{"compound": "GdGaO3", "space_group": "R-3c", "system": "on the lattice of GdAlO3", "method": "PBEsol", "remark": "without LO-TO splitting", "highest zone-center phonon [cm⁻¹]": 812}
{"compound": "trigonal In3NAs2", "space_group": "P3m1", "system": "+1% (10-10) biaxial strain", "method": "PBEsol", "remark": "without LO-TO splitting", "highest zone-center phonon [cm⁻¹]": 477}
{"compound": "orthorhombic WNbC2", "space_group": "Pmm2", "system": "constrained to the WMoC2 lattice", "method": "HSE06", "remark": "without LO-TO splitting", "highest zone-center phonon [cm⁻¹]": 708}
{"compound": "tetragonal MgAgAs", "space_group": "P4/nmm", "method": "r2SCAN", "remark": "without LO-TO splitting", "highest zone-center phonon [cm⁻¹]": 239}
{"compound": "tetragonal BaAu2O4", "space_group": "I4_1/a", "system": "+2.4% [001] uniaxial strain", "method": "r2SCAN", "remark": "without LO-TO splitting", "highest zone-center phonon [cm⁻¹]": 605}
{"compound": "tetragonal CuGaSe2", "space_group": "P-4m2", "method": "BEEF-vdW", "remark": "without LO-TO splitting", "highest zone-center phonon [cm⁻¹]": 249, "measured": "CuGaSe2 (chalcopyrite, I-42d): highest zone-centre phonon 273 cm⁻¹ (single crystal, E mode, Raman)"}
{"compound": "rhombohedral Sr2AsPS6", "space_group": "R3", "method": "rVV10", "remark": "without LO-TO splitting", "highest zone-center phonon [cm⁻¹]": 545}
{"compound": "Mg2Sn3S3Se2", "space_group": "R-3m", "method": "PET-MAD-S 1.6 (machine-learned potential)", "remark": "without LO-TO splitting", "highest zone-center phonon [cm⁻¹]": 298}
{"compound": "orthorhombic Tl2PdCl3Br", "space_group": "Amm2", "system": "+0.8% [001] uniaxial strain", "method": "r2SCAN", "remark": "without LO-TO splitting", "highest zone-center phonon [cm⁻¹]": 313}
{"compound": "ω-Fe", "space_group": "P6/mmm", "method": "HSE06", "remark": "without LO-TO splitting", "highest zone-center phonon [cm⁻¹]": 242}
{"compound": "scheelite SrWO4", "space_group": "I41/a", "system": "-1.5% uniaxial strain along [110]", "method": "PBEsol", "remark": "without LO-TO splitting", "highest zone-center phonon [cm⁻¹]": 917, "measured": "unstrained SrWO4 (I41/a): highest zone-centre phonon 921 cm⁻¹ (room-temperature Raman scattering)"}
{"compound": "NaScBi2O6", "space_group": "R3", "system": "+3% biaxial strain in the (0001) plane", "method": "PBEsol", "remark": "without LO-TO splitting", "highest zone-center phonon [cm⁻¹]": 514}
{"compound": "trigonal Ta2Si3C5", "space_group": "P3m1", "system": "-2.25% [0001] uniaxial strain", "method": "SevenNet-l3i5 (machine-learned potential)", "remark": "without LO-TO splitting", "highest zone-center phonon [cm⁻¹]": 874}
{"compound": "rhombohedral Rh2Cu3", "space_group": "R-3m", "system": "+1.5% (0001) biaxial strain", "method": "PBEsol", "remark": "without LO-TO splitting", "highest zone-center phonon [cm⁻¹]": 259}
{"compound": "hexagonal Hf2BiN", "space_group": "P6_3/mmc", "method": "PBEsol", "remark": "without LO-TO splitting", "highest zone-center phonon [cm⁻¹]": 492}
{"compound": "Si3Ge7", "space_group": "R3m", "method": "PBEsol", "remark": "without LO-TO splitting", "highest zone-center phonon [cm⁻¹]": 467}